DFT results

| Compound | Space group | System | Functional | Remark | Result | experiment |
|---|---|---|---|---|---|---|
| V3Cr3Ge2 | R32 | - | DFT-r2SCAN | without LO-TO splitting | highest optical phonon frequency at Γ 321 cm⁻¹ | - |
| KCaBiI6(11-20) slab | P312, trigonal | 11.8 Å film | DFT-PBEsol | - | E_vac − E_VBM 6.22 eV | - |
| Hf3Nb2C3N2(110) slab | I4/mmm, tetragonal | 9.0 Å film | DFT (LDA) | - | workfunction 3.20 eV | - |
| In6GaAlP8 | R3m | - | DFT-HSE06 | - | computed width of the largest electronic gap close to E_F 1.442 eV; computed ε(lowest unoccupied) − ε(highest occupied) 1.442 eV | - |
| Re3Fe3Ga2 | Pmmm | - | PET-OMat-S (machine-learned potential) | - | mean atomic volume 13.6 Å³/atom | - |
| Ta6Co7 μ phase | - | - | EAM (force field) | without LO-TO splitting | highest optical phonon frequency at Γ 367 cm⁻¹ | - |
| InGa2P3 | Pmn2_1, orthorhombic | neutral antisite indium on the gallium sublattice (In(Ga)) (site 2 of 2), 24-atom cell, from the pure elements | MACE-MPA-0 (machine-learned potential) | - | E_f 0.53 eV | - |
| SrN(001) slab | C2/m, monoclinic | 6.6 Å film | BEEF-vdW | doubtful: it includes the strain energy of another functional's geometry | surface energy γ 0.52 J m-2 | - |
| YTlGeBr6(11-20) slab | P312, trigonal | 14.4 Å film | DFT (LDA) | doubtful: it includes the strain energy of another functional's geometry | surface energy γ 0.25 J m-2 | - |
| Zn2In2GaGe | P1, triclinic | - | SevenNet-l3i5 (machine-learned potential) | doubtful: it relaxed to a cell whose proportions differ from the given one's by over 8% | ZnInGa–ZnInGe mixing energy (C2/m endmembers as reference) -0.800 meV/atom | - |
| MgLa2Au3Ga4 | P-4m2, tetragonal | neutral interstitial carbon atom (C(i)), 30-atom cell | DFT-r2SCAN | - | maximum change in position of a host atom 0.221 Å | - |
| CaNb2Ir2 | I4/mmm | neutral Ca-on-Ir antisite, 25-atom cell | DFT-r2SCAN | - | DOS near E_F (about ±0.4 eV) 0.649 states/eV per atom | - |
| Cu2C3S3 | P-1, triclinic | lead dopant on a sulfur site (Pb(S)) (site 1 of 3), 1 in 12 | N12 | doubtful: it includes the strain energy of another functional's geometry | substitution energy E_sub 1.71 eV | - |
| CdSn5Te2S4 | C2/m, monoclinic | - | DFT (LDA) | doubtful: it includes the strain energy of another functional's geometry | E_f -0.38 eV atom⁻¹ | - |
| TiTa2Nb2 | C2/m, monoclinic | - | DFT-r2SCAN | - | lattice constant a 13.63 Å; b-axis lattice constant 4.642 Å; c-axis length 2.848 Å; crystal density 11.09 g/cc; average nearest-neighbor distance ⟨d_NN⟩ 2.815 Å; β (conventional cell) 98.08 deg | - |
| MgP2H10O10 | P-1, triclinic | germanium dopant on a phosphorus site (Ge(P)), 1 in 4 | mBEEF | doubtful: it includes the strain energy of another functional's geometry | substitution energy E_sub 4.05 eV | - |
| Ti3CN2 | P4/nmm | (100) surface, 9.0 Å film | MS1 | doubtful: it includes the strain energy of another functional's geometry | surface energy γ 3.22 J m-2 | - |
| MgMn2SnO6 | R3, rhombohedral | - | DFT (LDA) | - | maximum atom-resolved spin moment 4.433 Bohr magnetons | - |
| Ca2LaNi(110) slab | P4mm, tetragonal | 5.0 Å film | MACE-MPA-0 (machine-learned potential) | - | surface energy γ 0.43 J m-2 | - |
| TiTaAl4 | I-4m2 | Sn substituting for Al (next to 8 Al and 4 Ti), 1 in 16 | DFT-HSE06 | - | DOS near E_F (about ±0.4 eV) 0.398 states/eV per atom | - |
| HfTiN2 | C2/m, monoclinic | - | PET-OMat-S (machine-learned potential) | - | K_0 245 GPa | - |
| SrAgIn2Sn | I4mm | - | PET-OMat-S (machine-learned potential) | - | E_f -0.37 eV atom⁻¹ | - |
| Ni2AgCuIn8(110) slab | P422, tetragonal | 9.3 Å film | HISS | - | computed bandgap 0.00 eV | - |
| Ge3Si | Pmc21 | neutral Si vacancy, 32-atom cell | DFT-HSE06 | - | computed ε(lowest unoccupied) − ε(highest occupied) 0.000 eV | - |
| TiNi3Si8 | R-3m, rhombohedral | palladium dopant on a nickel site (Pd(Ni)) (site 2 of 2), 1 in 12 | optB88-vdW | doubtful: it includes the strain energy of another functional's geometry | substitution energy E_sub 0.62 eV | - |
| Ta4V5WC5 | P3m1, trigonal | - | PET-OMAD-S (machine-learned potential) | - | E_f -0.51 eV atom⁻¹ | - |
| Ba4Sn11Ge | Imm2, orthorhombic | - | DFT-r2SCAN | - | DOS near E_F (about ±0.4 eV) 0.454 states/eV per atom; shear modulus (VRH average) 24.02 GPa; Hill-averaged Young's modulus 59.79 GPa; BaGe3–BaSn3 mixing energy (I4/mmm endmembers as reference) 4.813 meV/atom; Poisson's ratio from the Hill-averaged bulk and shear moduli 0.245; polycrystalline longitudinal elastic wave velocity v_l 3.327 km s⁻¹ | - |
| In2PAs | Pmm2 | neutral In-on-P antisite (site 2 of 3), 32-atom cell, from the pure elements | WC | doubtful: it includes the strain energy of another functional's geometry | E_f 2.27 eV | - |
| HfRhCuAl | F-43m, cubic | - | MACE-MPA-0 (machine-learned potential) | - | K_0 154 GPa | - |
| RbKAg2Te2 | P-3m1 | - | DFT-HSE06 | - | E_f -0.77 eV atom⁻¹ | - |
| Al3PAs2(100) slab | C2, monoclinic | 17.8 Å film | HISS | - | E_vac − E_CBM 4.26 eV | - |
| SnSe | P2_1/m, monoclinic | 2D slab, 4 layers | rVV10 | doubtful: the cells may differ in a second way, such as a distortion that only some of them made, so their differences needn't come from the stated change | E_vac − E_VBM 4.51 eV | SnSe (orthorhombic (GeS-type, Pnma)): ionisation energy 4.92 eV ((100) face, XPS secondary cut-off) |